Calculations on GeHf2N4 (Pm) with DFT (PBEsol) yield a ΔHf of -1.07 eV atom⁻¹. With DFT (PBEsol), we obtain for CaSrTi2O6 (Pmm2) a ΔHf of -3.25 eV atom⁻¹. Calculations on LaIrGe (I41md) with vdW-DF-cx yield a density of states within about 0.2 eV of the Fermi energy of 0.562 states/eV per atom. Calculations on Ba2SeI2 (Ibam) with HSE06@PBE yield a calculated energy band gap of 3.47 eV. Calculations on CaTiO3 (R3m) with DFT (PBE) (remark: without LO-TO splitting) yield a maximum zone-center phonon frequency (no LO-TO splitting) of 615 cm^-1. Calculations on ordered HfS0.25Se1.75 (Cm) (+2.4% biaxial strain in (100), no Poisson relaxation) with PBE+D3(BJ) (remark: doubtful) yield a me* of 0.54 m_0. With DFT (PBE), we obtain for NaCu3Ru2S6 (C2/m) (+2.25% [100]/[010] shear strain) a density of states within about 0.4 eV of the Fermi energy of 0.525 states/eV per atom, a strain-induced change in total energy of 0.051 meV/atom and a shearing stress of 0.243 GPa. With MS2, we obtain for CsCl-type LuIr (remark: doubtful) a density of states within about 0.2 eV of the Fermi energy of 0.191 states/eV per atom and a mean carrier speed at the Fermi energy of 2.362 10⁵ m/s. With GFN1-xTB (tight binding), we obtain for ordered Ge0.25Si0.75 (Fmm2) (-1% (100) biaxial strain) a volume per atom of 23.4 Å³/atom. With LAK, we obtain for Sn2PbSi (P3m1) (at the lattice parameters of Sn2GeSi) a density of states within about 0.2 eV of the Fermi energy of 0.128 states/eV per atom. Calculations on Pd5Mg3 (Pbam) with PW91 yield a density of states within about 0.4 eV of the Fermi energy of 0.307 states/eV per atom. With DFT (PBEsol), we obtain for InAlGa2Se6 (Cm) a ΔHf of -0.56 eV atom⁻¹. Calculations on ordered Sn0.25Si0.75C (P3m1) with GFN1-xTB (tight binding) yield a calculated minimum direct band gap of 2.524 eV. With rev-vdW-DF2, we obtain for TaTiRe2 (P2/m) (remark: doubtful: it includes the strain energy of another functional's geometry) a ΔHf of -0.29 eV atom⁻¹. Experimentally, NaNO2 (Imm2) has a volume of 13.92 Å³/atom (diffraction). Calculations on NaNO2 (Imm2) with DFT (PBE) yield a volume per atom of 14.0 Å³/atom. With SevenNet-l3i5 (machine-learned potential), we obtain for MgCdZn4O6 (Cm) a lowest zone-center optical phonon frequency (negative if imaginary) of 63.89 cm^-1. With HSE06 hybrid DFT, we obtain for PbTiO2Te (P4mm) a calculated minimum direct band gap of 1.010 eV. Calculations on ErHoCoAl5 (R3m) with DFT (PBE) yield a volume per atom of 18.6 Å³/atom. Calculations on ordered Si0.125Ge0.875 (Pmm2) with MACE-MPA-0 (machine-learned potential) yield a volume per atom of 22.9 Å³/atom. Calculations on ordered Ga0.75Al0.25N (Pm) with PBEsol+D3 yield an orientationally averaged effective hole mass (harmonic average) of 0.492 m_0. With SevenNet-0 (machine-learned potential), we obtain for PdPtS2 (P-3m1) a lowest zone-center optical phonon frequency (negative if imaginary) of -80.65 cm^-1. With revPBE+D3(BJ), we obtain for AuAlO2 (R-3m) (remark: doubtful) a density of states within about 0.2 eV of the Fermi energy of 0.039 states/eV per atom. With r2SCAN meta-GGA, we obtain for CO2 (I-42d) a ΔHf of -0.99 eV atom⁻¹. Experiment gives Ba2ZnWO6 (Fm-3m) a volume of 13.37 Å³/atom (diffraction). With DFT (PBEsol), we obtain for cubic double perovskite Ba2ZnWO6 a volume per atom of 13.2 Å³/atom. Calculations on ordered Hf0.25Ti0.75N (Cmmm) (+1.5% [100]/[010] shear strain) with GFN1-xTB (tight binding) yield a strain-induced change in total energy of 0.732 meV/atom and a shearing stress of 1.655 GPa. Calculations on GeBiSbSe4 (I-4m2) (at 6 GPa) with r2SCAN meta-GGA yield a volume per atom of 24.7 Å³/atom. With WC, we obtain for NiO (Fm-3m) (+2.4% biaxial strain in the (001) plane) (remark: not the ground state) a spin polarisation in the vicinity of the Fermi level of -7.85 %. With DFT-LDA, we obtain for Ta2O5 (I4/mmm) an energy relative to the C2/m phase of 172.2 meV/atom. Calculations on Pt6PbSb (P4/mmm) (+1.5% strain along [110], no Poisson relaxation) with DFT (PBE) yield a mean nearest-neighbour distance of 2.878 Å, a minimum first-shell coordination distance d_min of Pt of 2.867 Å and a longest center-to-vertex distance in the Pt coordination polyhedron of 2.955 Å. With r2SCAN meta-GGA, we obtain for half-Heusler TaFeSb (F-43m) a me* of 0.35 m_0. With PET-MAD-S 1.6 (machine-learned potential), we obtain for Al6PAs2Sb3 (Pm) (remark: without LO-TO splitting) a maximum zone-center phonon frequency (no LO-TO splitting) of 391 cm^-1. With PBE+D3(BJ), we obtain for ordered InSe0.5S0.5 (R3m) (remark: without LO-TO splitting) a maximum zone-center phonon frequency (no LO-TO splitting) of 261 cm^-1.